First-principles data

Q: What does G0W0 and the Wannier-Mott model, for the lowest exciton, which may be dark or indirect give for CdP4 (P21/c) (on the r2SCAN structure) (remark: estimated for the indirect exciton, with the direct one at 1.18 eV, and with the binding by the Wannier–Mott model)?
A: The calculated optical gap is 1.03 eV.
When it is measured, the band gap is 1.0 eV (monoclinic).

Task: estimate the BLYP result for full-Heusler LiPd2Ge.
Answer: longitudinal acoustic velocity (v_L) 3.90 km/s, transverse elastic wave velocity 1.56 km/s and Θ_D 197 K
When it is measured, the Debye temperature is 244 K (from the heat capacity's T³ term, on a polycrystal).